Computed values

Ca3ZrSi2O9 (P21/c) was studied in PBE+D3, where its electronic permittivity equals 3.32.
NaV2O5 (Pmmn) was studied in revPBE, where its electronic permittivity equals 6.36. In the lab, NaV2O5 (Pmmn) shows an electronic permittivity of 3.9 (single crystal, along c, 300 K, oscillator fit to infrared reflectivity).
Within HSE06, rock-salt KBr (Fm-3m) is found to have an electronic permittivity of 2.39. When it is measured, the electronic permittivity is 2.34.
Within HSE06, rutile MnF2 (P4_2/mnm) (on the r2SCAN+rVV10 structure) (remark: on the structure from r²SCAN+rVV10) is found to have an electronic permittivity of 2.30. Measurements on it find an electronic permittivity of 2.25 (rutile, single crystal, along c, infrared reflectivity).
alpha-Bi2O2(SeO3) was studied in r2SCAN0, where its electronic permittivity equals 4.16.
Within HSE06, MgTa2O6 (P4_2/mnm) is found to have an electronic permittivity of 4.36.
Li2TiGeO5 (P4/nmm) was studied in BLYP, where its electronic permittivity equals 3.64.
orthorhombic YFeO3 was studied in PBEsol+U (remark: on the crystal relaxed again in that, with a U of 3.5 eV on Fe), where its electronic permittivity equals 6.41.
BaGd2ZnO5 (Pnma) was studied in PBE, where its electronic permittivity equals 4.81.
Within PBE+D3, Gd-211 (BaGd2CuO5) is found to have an electronic permittivity of 6.84.
Within PBE0, ZnAl2O4 spinel is found to have an electronic permittivity of 3.13.
CdCl2-type CoCl2 (R-3m) was studied in revPBE (remark: it relaxed far from the starting structure), where its electronic permittivity equals 3.75.